Within OFR2, a neutral Ga vacancy in Sc2ZrGaN (P4/mmm) (40-atom cell, from the pure elements) (remark: doubtful: it includes the strain energy of another functional's geometry) is found to have a formation energy of 3.84 eV.
Within DFT-PBEsol, a neutral C vacancy in CsCoC4O4 (I-4) (40-atom cell) is found to have a net spin magnetization integrated over the cell of 2 μB and a highest spin magnetic moment among all atomic sites of 1.093 μB.
the Hf-Zr-Fe compound Hf2ZrFe9 (R-3m) was studied in DFT-PBEsol, where its N(E) within ~0.4 eV of EF equals 1.077 states/eV per atom, its degree of spin polarisation around EF equals -9.82 % and its highest spin magnetic moment among all atomic sites equals 1.764 μB.
C on the N site (4-fold site) in NbBa5N4F2 (Amm2) (site fraction 1/16) was studied in DFT-PBEsol, where its ΔE_sub equals 2.50 eV.
Rb2TiF5 (P4/mmm) was studied in DFT-HSE06, where its highest spin magnetic moment among all atomic sites equals 0.905 μB.
The (100) surface of ZrPS (P4/nmm) (7.1 Å thick film) was studied in DFT-PBEsol, where its E_vac − E_VBM equals 4.96 eV.
Nb3Te4 (P63/m) was studied in r2SCAN+rVV10+SOC, where its N(E) within ~0.4 eV of EF equals 0.412 states/eV per atom.
Within HSE12, the (001) surface of FeSeS (P213) (5.5 Å thick film) is found to have an electron affinity (EA) of 3.02 eV.
Within DFT-r2SCAN, Na on the Y site in yttrium vanadium oxide (YVO4) (C2/c) (site fraction 1/4) is found to have a highest spin magnetic moment among all atomic sites of 0.042 μB.
In the lab, Sn2TiO4 (P42/mbc) shows a band gap of 1.5 eV (powder, surface photovoltage spectroscopy). Within DFT-HSE06, tin titanium oxide (Sn2TiO4) (P42/mbc) is found to have a calculated width of the largest electronic gap close to EF of 2.061 eV and a calculated energy gap between occupied and unoccupied states of 2.061 eV.
A neutral Ag antisite on the Pt site in Mg-Pt-Pd-Ag compound MgPtPdAg (Pmmm) (32-atom simulation cell) was studied in r2SCAN+SOC, where its N(E) within ~0.4 eV of EF equals 0.347 states/eV per atom.
The (001) surface of Ru-Rh-Co-Al compound Ru3Rh2CoAl6 (Immm) (12.5 Å thick film) was studied in DFT-HSE06, where its work function φ equals 4.77 eV.